DFT results

rhombohedral KNbO3 in R3m, +0.5% uniaxial strain along [11-20]
functional: PBE
remark: without LO-TO splitting
ω_max(Γ): 591 cm-1
observed: unstrained KNbO3 (R3m): highest zone-centre phonon 600 cm⁻¹ (A1(TO) frequency)